How well do first-principles methods describe C3H9Cl2PPt (P21/c)?

Volume
- calculated, r2SCAN+rVV10: 11.8 Å³/atom
- lab: 12.46 Å³/atom (293 K, diffraction)